Compound  Space group  Case  Method  Volume [Å³/atom]  experimental value
N1 Sr2  R3̄m, rhombohedral  +0.8% uniaxial strain along [0001]  PBEsol  28.8  -
Cu1 F6 Sn1  R3̄, rhombohedral  -1% uniaxial strain along [0001]  PBEsol  13.5  unstrained Cu1 F6 Sn1 (R-3): volume = 13.12 Å³/atom (diffraction)
cubic BaCl₂  Fm3̄m, cubic  +1.5% uniaxial strain along [001]  LDA  30.8  unstrained BaCl2 (Fm-3m): volume = 32.95 Å³/atom (diffraction)
In3 Ni2 Pd1  Cmmm, orthorhombic  at 6 GPa  PBEsol  17.1  -
Ca1 F6 Pd1  R3̄, rhombohedral  -  PBEsol  14.3  volume = 14.18 Å³/atom (diffraction)
O15 Pb5 Ti2 Zr3  R3m, rhombohedral  -  MACE-MPA-0 (machine-learned potential)  14.4  -
Pd2Ni2AuIn5  Pm  -  PBEsol  18.2  -
rock-salt HfN  -  -  PBE  11.7  volume = 11.53 Å³/atom (diffraction)
InAlPAs  R3m  -  PET-OMat-S (machine-learned potential)  24.9  -
I6 K3 La1  Fm3̄m, cubic  -  vdW-DF-cx  51.9  -
C1 Hf1 N2 Ti2  I4/mmm, tetragonal  -  PET-OMat-S (machine-learned potential)  10.7  -
Ge1 Si3  R3m, rhombohedral  -  GFN1-xTB (tight binding)  22.5  -
As1 Ga1 In2 N2  P3m1, trigonal  -1% uniaxial strain along [0001]  PBE+D3  18.1  -
Cd1 Mg1 O4 Zn2  Cm, monoclinic  -  PBEsol  12.9  -
Mg3CdZn2S6  P3m1  -  PBEsol  22.2  -
ZnSe  R3m  +1% biaxial strain in the (0001) plane  MACE-MPA-0 (machine-learned potential)  24.1  unstrained ZnSe (F-43m): volume = 22.55 Å³/atom (diffraction)